1. ReMoO6, sheet: DFT (LDA) DOS near EF (about ±0.2 eV) 0.197 states/eV per atom
2. Li₂AgAuPd₂O₄ (No. 25), (100) biaxial strain, ε = +2%: DFT-PBE strain energy 3.758 meV atom⁻¹, average in-plane stress (tensile positive) 2.516 GPa
3. Au (Fm-3m): DFT-PBE elastic tensor component C44 29.95 GPa, ν (Hill average) 0.433, vL (polycrystal) 3.079 km s⁻¹, vt (polycrystal) 1.059 km s⁻¹, elastic-constant Debye temperature TD 137.1 K; vs lab value: C44 = 42 GPa (fcc, 298 K), Poisson's ratio = 0.42 (hard drawn), longitudinal speed of sound = 3240 m/s (293 K, hard drawn), transverse speed of sound = 1200 m/s, or 1.2 km/s (293 K, hard-drawn), Debye temperature = 170 K (fcc)
4. HfVTe₄ (No. 10): DFT-r2SCAN net magnetization 0.25 μ_B/atom
5. Rb₄PdPtC₄ (No. 12), shear strain of +3% between the [010] and [100] directions: DFT-PBE (remark: doubtful) CBM effective mass 0.35 mₑ
6. ordered PbS₀.₅Se₀.₅ (No. 123): revTPSS (remark: doubtful: it includes the strain energy of another functional's geometry) energy relative to the Amm2 phase -20.75 meV atom⁻¹
7. alpha-Zn₃P₂ (No. 137): HSE06@PBE calculated min. direct gap 1.016 eV; vs lab value: band gap = 1.5 eV (300 K, direct)
8. KMgH₃ (No. 221), (001) biaxial strain, ε = -0.75%: PBE+D3 volume 12.8 Å³ per atom; vs lab value: unstrained KMgH3 (Pm-3m): volume = 13.04 Å³/atom (diffraction)
9. Ag₂CuSn (No. 25), (001) biaxial strain, ε = -0.8%: DFT-PBEsol unit cell dimension a 4.558 Å, unit-cell parameter b 5.852 Å, c lattice constant 5.020 Å, density ρ 9.872 g cm⁻³, nearest-neighbor distance averaged over all atoms 2.812 Å, d_min(Sn–first shell) 2.813 Å
10. HfSi3C4 (P3m1): DFT-PBEsol (remark: doubtful) CBM effective mass 0.77 mₑ
11. Ge₂Ga₂Te₅ (No. 164), (0001) biaxial strain, ε = +1%: DFT (LDA) average in-plane stress (tensile positive) 0.834 GPa
12. CeTi2Ga2Sb (P4mm), at 2 GPa: SCAN DOS near EF (about ±0.2 eV) 0.935 states/eV per atom, spin polarization near the Fermi level 9.58 %, maximum site-projected spin moment 0.817 μB
13. Ni2AuAg (Pmm2): DFT-PBE DOS near EF (about ±0.2 eV) 1.161 states/eV per atom, average vF 2.448 10⁵ m/s, spin polarization near the Fermi level -65.04 %, maximum site-projected spin moment 0.437 μB
14. ScAl₃O₆ (No. 148): DFT-PBEsol density ρ 3.644 g cm⁻³, nearest-neighbor distance averaged over all atoms 1.880 Å, unit cell dimension a 4.862 Å, c lattice constant 14.82 Å, average Sc-site bond length (6 nearest neighbors) 2.122 Å
15. ordered In₀.₅Ga₀.₅AlO₃ (No. 146), (0001) biaxial strain, ε = +1.5%: DFT (LDA) hole effective mass (harmonic mean over directions) 2.000 mₑ
16. K₃TaO₈ (No. 121), (001) biaxial strain, ε = -0.75%: WC (remark: doubtful) hole effective mass (harmonic mean over directions) 3.572 mₑ